S4SnTi(110) surface (Imma), d_slab = 5.1 Å by PBE → ionization potential 6.1 eV
CdGeBr6 (R3), sheet, 3 layers by HSE06@PBE (remark: doubtful) → ionization potential 7.7 eV
BaCaGa4P4(11-20) surface (P-3m1), d_slab = 7.9 Å by revPBE → ionization potential 2.9 eV
CdSe2Zn(11-20) surface (R3m), d_slab = 10.3 Å by PBEsol → ionization potential 5.7 eV
SSeSn, isolated sheet by RPBE (remark: doubtful) → ionization potential 6.1 eV
3R-MoSe2, isolated sheet, 1 monolayer by LDA → ionization potential 5.6 eV
monoclinic HfO2(001) surface (P21/c), d_slab = 7.8 Å by HSE06@PBE → ionization potential 8.5 eV
AlAs3GaIn, (100) slab, t_film ≈ 8 Å, surface ∥ parent {100}_tet by PW91 → ionization potential 5.0 eV
Cd5S4Se(11-20) surface (R3m), d_slab = 4.2 Å by PBE → ionization potential 6.0 eV
AlGaO3(100) surface (Pmn21), d_slab = 9.2 Å by PBEsol (remark: doubtful: the cells may differ in a second way, such as a distortion that only some of them made, so their differences needn't come from the stated change) → ionization potential 6.9 eV
Ga2SeTe, isolated sheet by PBE (remark: doubtful) → ionization potential 5.6 eV
SeTeZn2(11-20) surface (P3m1), d_slab = 8.4 Å by TPSS → ionization potential 5.6 eV
3R-MoS2 (R3m), isolated sheet, 4 layers thick by PBE (remark: doubtful) → ionization potential 5.1 eV; vs measured: MoS2 (2H monolayer, P63/mmc): ionisation energy = 6.02 eV (monolayer, UPS)
AgAl2CuO4(11-20) surface (P-6m2), d_slab = 4.4 Å by PBE → ionization potential 4.6 eV
AlInN3Y(11-20) surface (P3m1), d_slab = 6.5 Å by PBEsol → ionization potential 3.9 eV
tiemannite (HgSe), (110)-oriented surface, d_slab = 13.0 Å by r²SCAN+rVV10 → ionization potential 5.5 eV; vs measured: HgSe (F-43m): ionisation energy = 5.8 eV (photoelectric threshold)
CsGaS2-mC16(001) surface (C2/c), d_slab = 5.5 Å by r2SCAN → ionization potential 5.0 eV
Ge2S5Sc2 (P-3m1), isolated sheet, 2 layers thick by r²SCAN+rVV10 → ionization potential 6.1 eV
CaClPSr(110) surface (P4/mmm), d_slab = 12.1 Å by rSCAN → ionization potential 3.6 eV
HLiO (P4/nmm), isolated sheet, 3 layers thick by HSE06@PBE → ionization potential 6.4 eV
Nowotny–Juza LiPZn(110) surface, d_slab = 6.1 Å by PBE0@PBE → ionization potential 5.2 eV
CuInSSe(11-20) surface (P3m1), d_slab = 6.0 Å by WC → ionization potential 5.1 eV
AlGaN2(11-20) surface (P3m1), d_slab = 4.8 Å by HSE06@PBE → ionization potential 6.3 eV
zinc-blende InSb(110) surface (F-43m), d_slab = 13.9 Å by LDA → ionization potential 4.6 eV; vs measured: ionisation energy = 4.77 eV (single crystal, (110) face, photoelectric threshold)